First-principles data

[DFT-r2SCAN] diamond cubic silicon (space group Fd3̄m): volume = 20.2 Å³ per atom [experiment: volume 20.02 Å³/atom (diffraction)]
[DFT-PBEsol] rhombohedral HfTaSi₂ (space group R3̄m): volume = 17.5 Å³ per atom
[DFT-PBEsol] Pb2HfTiO6 (space group R3m): volume = 13.2 Å³ per atom
[PET-OMAD-S (machine-learned potential)] orthorhombic Al₃As₂Sb (space group Imm2): volume = 24.8 Å³ per atom
[WC] CaPbF4 (space group R-3m), +2% biaxial strain in the (0001) plane: volume = 15.4 Å³ per atom
[DFT (LDA)] cubic Ca₃SiO (space group Pm3̄m): volume = 19.5 Å³ per atom [experiment: Ca3SiO (Pnma): volume 20.98 Å³/atom (diffraction)]
[DFT-PBEsol] tetragonal Co₂PtNi₅ (space group P4/mmm): volume = 11.1 Å³ per atom
[DFT-PBE] Zr3Ni2Zn (space group Fd-3m): volume = 17.0 Å³ per atom
[SevenNet-l3i5 (machine-learned potential)] trigonal tin(IV) nitride (space group P31c), under uniaxial strain of -1.2% in the [11̄00] direction: volume = 17.5 Å³ per atom
[PET-MAD-S 1.6+D3(BJ) (machine-learned potential)] rutile magnesium fluoride (space group P4₂/mnm), (001) biaxial strain, ε = +0.5%: volume = 10.8 Å³ per atom [experiment: unstrained MgF2 (P42/mnm): volume 10.88 Å³/atom (diffraction)]
[DFT-PBE] trigonal Tl₂MnCoBr₆ (space group P3̄m1), (0001) biaxial strain, ε = +1.5%: volume = 31.5 Å³ per atom
[DFT-r2SCAN] L12 Pt₃Zn: volume = 14.8 Å³ per atom [experiment: volume 14.75 Å³/atom (diffraction)]
[DFT (LDA)] Se (space group P3121): volume = 23.5 Å³ per atom [experiment: volume 27.10 Å³/atom (diffraction)]
[MACE-MPA-0+D3(BJ) (machine-learned potential)] rhombohedral Hf₂GeSiO₈ (space group R3m): volume = 24.3 Å³ per atom
[DFT-PBE] stannite Cu₂HgSnSe₄: volume = 25.6 Å³ per atom [experiment: volume 24.25 Å³/atom (diffraction)]
[DFT-r2SCAN] orthorhombic YAgSTe (space group Pmm2), (001) biaxial strain, ε = -2%: volume = 25.4 Å³ per atom